First-principles data

- Pt2Mo-type MoNi2 in Immm: GGA-PBEsol average volume per atom 11.9 Å³ per atom
- tetragonal MgLuNS in No. 123: r²SCAN average volume per atom 15.5 Å³ per atom
- wurtzite gallium monophosphide in No. 186: HSE computed direct gap Eg,dir 2.208 eV; vs experiment: GaP (P63mc): band gap = 2.19 eV (nanostructure, film, 10 K, photoluminescence excitation)
- SrCu2Te2 in I4/mmm, +2.4% uniaxial strain along [100], other dimensions held: GGA-PBEsol (remark: without LO-TO splitting) maximum zone-center phonon frequency (no LO-TO splitting) 140 cm-1
- rhombohedral Sr3Zn3BiAs2H3 in No. 146: HSE computed direct gap Eg,dir 1.816 eV
- tetragonal Hf4AgZn in No. 123: r²SCAN electron-phonon resistivity at 300 K 40.5 μΩ-cm
- tetragonal zinc carbodiimide (ZnCN2) in No. 119: LDA Debye temperature derived from elastic moduli 338.0 K
- MgTa2C in R-3m: PBEsol+SOC computed energy band gap 0.00 eV
- NaSrSb in F-43m: GGA-PBEsol average volume per atom 36.0 Å³ per atom
- hexagonal Ti4AgSiN2 in No. 187: GGA-PBEsol density of states within about 0.2 eV of the Fermi energy 0.438 states/eV per atom, Hill-averaged shear modulus GH 85.53 GPa, VRH Young's modulus 220.6 GPa, elastic constant C11 294.6 GPa, elastic constant C12 103.1 GPa, elastic constant C13 117.5 GPa
- orthorhombic VClBr3 in No. 31, at 2 gigapascals: rVV10 computed energy band gap 0.00 eV
- H4NF-III, [110]–[001] shear strain: +1.5%: GGA-PBEsol lowest optical phonon frequency at Γ (imaginary shown as negative) 232.4 cm-1
- trigonal AlHfNbO6 in No. 163: SevenNet-0 (machine-learned potential) compression modulus 182 GPa
- tetragonal Mg5PdAl in No. 123: HISS compression modulus 53 GPa
- Ba2CN2I2 in C2/m: GGA-PBEsol formation energy per atom -1.36 eV per atom
- monoclinic Ca2TeBr2 in No. 12: r²SCAN+rVV10 highest zone-center phonon frequency of the computed cell 235.2 cm-1
- monoclinic ordered MgYCuAs0.5P1.5 in No. 8: r²SCAN density 4.489 g/cc, avg. NN distance rNN 2.533 Å, lattice constant a 15.19 Å, b 4.064 Å, lattice constant c 7.045 Å, conventional-cell β 117.5 °
- Rb2SeI4 in I4/mmm, on the lattice of K2SeI4: SevenNet-0 (machine-learned potential) lowest optical phonon frequency at Γ (imaginary shown as negative) 20.33 cm-1
- tetragonal ordered Ba0.25Sr0.75S in No. 123: HSE computed direct gap Eg,dir 3.199 eV
- trigonal Ti2SnS5Se in No. 156: r²SCAN+D3(BJ) density of states within about 0.2 eV of the Fermi energy 0.091 states/eV per atom
- cubic AlB3N4 in No. 215, at 8 gigapascals: DD-RSH-CAM computed direct gap Eg,dir 5.852 eV
- tetragonal WMoSn in No. 139: HSE formation energy per atom 0.03 eV per atom
- tetragonal CoPt2Ni2 in No. 107: GGA-PBEsol elastic constant C13 201.5 GPa, elastic constant C33 306.1 GPa, elastic constant C44 141.0 GPa, highest spin moment of any atom 1.871 Bohr magnetons, Hill-averaged Poisson ratio 0.311, polycrystalline longitudinal elastic wave velocity vl 5.087 km/s
- rhombohedral Pt4Ag in No. 166: GGA-PBEsol density of states within about 0.2 eV of the Fermi energy 1.341 states/eV per atom